C16H4F6N2S2 (P-1) / r²SCAN+D3(BJ) / average volume per atom: 11.7 Å3/atom; vs observed: volume 11.86 Å³/atom (93 K, diffraction)
Li2Tl2SiS6 (Cc) / HSE06 / heat of formation: -0.74 eV/atom
Pd2PtC2 (C2) / r²SCAN / mean C-site bond distance (CN = 7): 2.378 angstrom
C2H6Zn (P21/c) / HSE06+D3 / CBM effective mass: 0.66 m_e
SrAgSn (P-62m) / PET-MAD-S 1.6 (machine-learned potential) / heat of formation: -0.47 eV/atom
Ti2HfS4Se2 (Cm) / r²SCAN+D3(BJ) / crystal density: 4.901 g/cm³ / ⟨dNN⟩: 2.464 angstrom / unit-cell parameter a: 18.32 angstrom / unit-cell edge length b: 3.528 angstrom / c-axis lattice parameter: 5.877 angstrom / angle between the a and c axes of the conventional cell: 90.11 deg
Cs4Ag2AsBi (Amm2) / MACE-MPA-0+D3(BJ) (machine-learned potential) / frequency of the lowest Γ-point optical mode (negative values denote imaginary frequencies): 31.15 cm⁻¹
CdBe2HgTe4 (I-42m) / LDA (remark: doubtful: it includes the strain energy of another functional's geometry) / heat of formation: -0.25 eV/atom